r2SCAN+U predicts that Co2InAlO6 in R3 has a volume of 9.5 Å³/atom.
DFT-r2SCAN predicts that monoclinic niobium dioxide fluoride in C2/c has a volume of 13.6 Å³/atom.
DFT-r2SCAN gives monoclinic BiSr₃O₅ in Pm a volume of 17.2 Å³/atom.
r2SCAN+rVV10 predicts that orthorhombic ScAg₂SbO₅ in Pnna has a volume of 12.9 Å³/atom.
DFT-r2SCAN gives tetragonal Ga₂Ta₅P in I4/mcm a volume of 16.1 Å³/atom.
r2SCAN+rVV10 gives Zr2SnSe5 in P3m1 a volume of 26.8 Å³/atom.
r2SCAN+U predicts that triclinic NbCoF₆ in P-1 has a volume of 12.9 Å³/atom.
r2SCAN+rVV10 gives Cr2RuSb6 in Pnnm a volume of 22.2 Å³/atom.
DFT-r2SCAN predicts that MnScN2 in P21/c has a volume of 10.4 Å³/atom.
r2SCAN+U predicts that rhombohedral NiGeO₃ in R-3 has a volume of 9.6 Å³/atom.
DFT-r2SCAN gives orthorhombic Pd₂ZnSiO₅ in P222₁ a volume of 12.3 Å³/atom.
r2SCAN+U predicts that LaCoInO5 in P-1 has a volume of 12.0 Å³/atom.
r2SCAN+rVV10 gives monoclinic GaScTe₂Se in P2₁/m a volume of 28.9 Å³/atom.
r2SCAN+U predicts that orthorhombic CrMnBaO₆ in Pmc2₁ has a volume of 14.8 Å³/atom.
DFT-r2SCAN predicts that Zn2GeN2 in Pm has a volume of 12.1 Å³/atom.
DFT-r2SCAN gives monoclinic SnBaSb₂S₆ in C2/c a volume of 30.9 Å³/atom.
DFT-r2SCAN gives cubic Al₇TiLi₈Si₈ in F-43m a volume of 17.4 Å³/atom.
DFT-r2SCAN gives orthorhombic AgLa₃O₅ in Pbca a volume of 18.9 Å³/atom.
DFT-r2SCAN gives monoclinic Ga₃Sr₂Si₄ in P2₁/m a volume of 21.9 Å³/atom.
r2SCAN+U gives Ca2MoO4 in Pbca a volume of 13.2 Å³/atom.
r2SCAN+rVV10 gives orthorhombic In₃Te₄Br in Pna2₁ a volume of 36.3 Å³/atom.
r2SCAN+U gives NaCoTaO4 in P1 a volume of 11.3 Å³/atom.
r2SCAN+rVV10 predicts that cubic CdMg₃Te₄ in P-43m has a volume of 33.7 Å³/atom.
r2SCAN+rVV10 predicts that orthorhombic Th₂COTe in Cccm has a volume of 22.2 Å³/atom.
r2SCAN+rVV10 gives orthorhombic Pt₂MnAsF₃ in Imma a volume of 15.9 Å³/atom.
r2SCAN+rVV10 predicts that AgZn2AlTe4 in I-42m has a volume of 29.2 Å³/atom.
r2SCAN+U gives monoclinic V₇Mg₃Si₅O₂₀ in C2/m a volume of 9.8 Å³/atom.
DFT-r2SCAN gives monoclinic Cr₇N in C2/m a volume of 12.1 Å³/atom.
DFT-r2SCAN gives tetragonal RuCo₈BaSi₄ in I4/mcm a volume of 13.1 Å³/atom.
DFT-r2SCAN predicts that tetragonal C2S in P4/mmm has a volume of 10.6 Å³/atom. Experimentally, Ca2SiO4 (P21/c) has a volume of 12.32 Å³/atom (diffraction).
DFT-r2SCAN predicts that tetragonal AlLi₅Se₄ in P-42m has a volume of 19.9 Å³/atom.
r2SCANh gives tetragonal V₂SbO₆ in P4₂/mnm a volume of 10.5 Å³/atom.